{"formula": "orthorhombic GeRuSe4", "sg": "Cmmm", "case": "at 1 GPa", "xc": "PBE", "cell volume per atom [Å³ per atom]": 22.3}
{"formula": "rhombohedral ordered AlP0.8As0.2", "sg": "R3m", "xc": "r2SCAN", "remark": "doubtful: it includes the strain energy of another functional's geometry", "E_f [eV per atom]": -0.72}
{"formula": "Sr2HfZrO6", "sg": "Amm2", "case": "at 12 GPa", "xc": "HSE06@PBE", "calculated band gap [eV]": 5.47}
{"formula": "tetragonal hafnia", "sg": "P4_2/nmc", "case": "+2% biaxial strain in the (110) plane", "xc": "GW (G₀W₀@PBE)", "calculated Eg (direct) [eV]": 6.310, "lab value": "unstrained HfO2 (phase not stated): smallest direct gap 5.9 eV"}
{"formula": "tetragonal Br3Mg2PPb", "sg": "P4/mmm", "xc": "PET-OMAD-S (machine-learned potential)", "wavenumber of the lowest-lying optical phonon at the Brillouin zone centre (negative if imaginary) [cm⁻¹]": 14.63}
{"formula": "trigonal C3Pb4Si", "sg": "P3m1", "case": "at 2 GPa", "xc": "r2SCAN+rVV10", "N(E) within ~0.2 eV of EF [states/eV per atom]": 0.281}
{"formula": "orthorhombic B2FeNa4O6", "sg": "Pnnm", "xc": "r2SCAN", "largest local magnetic moment (spin contribution) [μB]": 3.660}
{"formula": "1T-tin(IV) sulfide", "case": "+0.8% biaxial strain in the (0001) plane", "xc": "PBE+D3(BJ)", "static dielectric constant ε0": 15.8, "lab value": "unstrained SnS2 (P-3m1): static permittivity 17.8 (in the basal plane, infrared reflectivity)"}
{"formula": "trigonal PtSe4Zr", "sg": "P-3m1", "case": "+0.8% biaxial strain in the (0001) plane", "xc": "vdW-DF-cx", "calculated band gap [eV]": 0.00}
{"formula": "MoNbTe4", "case": "free-standing 2D crystal, +2% biaxial strain in its plane", "xc": "PBEsol", "vacuum work function [eV]": 5.13}
{"formula": "AsGeSe", "case": "free-standing 2D crystal", "xc": "HSE06+D3(BJ)", "IP [eV]": 6.23}
{"formula": "LaTlSSe", "sg": "R3m", "xc": "revPBE", "directional harmonic mean hole mass ⟨1/mh*⟩⁻¹ [mₑ]": 0.420}
{"formula": "orthorhombic AlGaNP", "sg": "Pmm2", "case": "+1.5% uniaxial strain along [100], other dimensions held", "xc": "PBEsol", "remark": "doubtful", "N(E) within ~0.2 eV of EF [states/eV per atom]": 0.041}
{"formula": "Rb4GeS4", "sg": "P-43m", "case": "-4.5% biaxial strain in the (001) plane", "xc": "PBEsol", "strain energy per atom [meV/atom]": 17.51, "half-trace of the in-plane stress tensor (compression negative) [GPa]": -2.178}
{"formula": "δ′-dititanium nitride", "case": "+3% biaxial strain in the (001) plane, other dimensions held", "xc": "PBEsol", "average nearest-neighbor distance [Å]": 2.025, "shortest bond length from N to its first coordination sphere [Å]": 2.025, "distance from N to its farthest first-shell neighbor [Å]": 2.121}
{"formula": "SnO", "case": "sheet, +1% uniaxial strain along a shortest lattice vector", "xc": "PET-OMAD-S (machine-learned potential)", "strain energy per atom [meV/atom]": -0.008, "2D uniaxial stress σ (positive in tension) [N/m]": -0.013}
{"formula": "rhombohedral ordered Sn0.75Si0.25O2", "sg": "R-3", "case": "+3% uniaxial strain along [11-20], other dimensions held", "xc": "r2SCAN", "calculated Eg (direct) [eV]": 1.718}
{"formula": "orthorhombic ordered PbS0.25Se0.75", "sg": "Pmm2", "case": "started as Pm", "xc": "MS2", "remark": "doubtful: it includes the strain energy of another functional's geometry", "relative energy vs. the Pmm2 polymorph [meV/atom]": 0.01}
{"formula": "hexagonal AlC2MoTi2", "sg": "P6_3mc", "xc": "RPBE", "cell volume per atom [Å³ per atom]": 12.7}
{"formula": "wurtzite indium(III) arsenide", "case": "-3% biaxial strain in the (0001) plane", "xc": "r2SCAN", "wavenumber of the lowest-lying optical phonon at the Brillouin zone centre (negative if imaginary) [cm⁻¹]": 42.70}
{"formula": "NaMgAs", "sg": "P4/nmm", "case": "-0.5% uniaxial strain along [100]", "xc": "r2SCAN", "unit-cell edge length c [Å]": 7.118, "ρ_calc [g cm⁻³]": 2.967, "average nearest-neighbor distance [Å]": 2.771, "shortest bond length from Mg to its first coordination sphere [Å]": 2.674, "distance from Mg to its farthest first-shell neighbor [Å]": 2.681, "mean lateral strain ε_lat [%]": 0.072, "lab value": "unstrained NaMgAs (P4/nmm): c = 7.138 Å"}
{"formula": "Sc3In2N5", "sg": "R-3m", "case": "-2.4% uniaxial strain along [0001]", "xc": "PBEsol", "mean lateral strain ε_lat [%]": 0.523}
{"formula": "CsS2O6", "sg": "R-3m", "xc": "LDA", "directional harmonic mean hole mass ⟨1/mh*⟩⁻¹ [mₑ]": 0.838}
{"formula": "hexagonal zirconium monotelluride", "sg": "P-6m2", "case": "+1.5% biaxial strain in the (0001) plane", "xc": "PBE", "wavenumber of the lowest-lying optical phonon at the Brillouin zone centre (negative if imaginary) [cm⁻¹]": 196.2}
{"formula": "trigonal HfN6Nb4V", "sg": "P3m1", "xc": "MACE-MPA-0 (machine-learned potential)", "cell volume per atom [Å³ per atom]": 10.8}
{"formula": "monoclinic LuO7Si2Y", "sg": "C2/c", "xc": "r2SCAN", "ρ_calc [g cm⁻³]": 5.085, "average nearest-neighbor distance [Å]": 1.737, "lattice parameter a [Å]": 10.47, "cell length b [Å]": 8.922, "unit-cell edge length c [Å]": 6.827, "β angle of the conventional unit cell [°]": 117.7}
{"formula": "β-cuprous aluminate", "xc": "WC", "electron band mass [mₑ]": 0.55}
{"formula": "PdTe2", "sg": "P-3m1", "case": "-0.8% biaxial strain in the (0001) plane", "xc": "PBEsol", "N(E) within ~0.2 eV of EF [states/eV per atom]": 0.461, "average Fermi velocity [10⁵ m/s]": 7.219, "strain energy per atom [meV/atom]": 1.240, "half-trace of the in-plane stress tensor (compression negative) [GPa]": -1.018}
{"formula": "rhombohedral AlGa2O6Sc", "sg": "R3", "case": "+2.4% shear strain between [11-20] and [1-100]", "xc": "PBE", "electron band mass [mₑ]": 0.36}
{"formula": "tetragonal Ba2O6SnTi", "sg": "P4/mmm", "case": "+3% uniaxial strain along [110]", "xc": "LAK", "cell volume per atom [Å³ per atom]": 14.0}
{"formula": "rhombohedral ordered AlP0.875Sb0.125", "sg": "R3m", "xc": "LDA", "cell volume per atom [Å³ per atom]": 20.9}
{"formula": "trigonal cadmium selenide", "sg": "P3_221", "case": "on the lattice of HgSe", "xc": "HSE06", "calculated band gap [eV]": 0.84, "lab value": "unstrained CdSe (wurtzite, P63mc): band gap 1.73 eV (at Γ)"}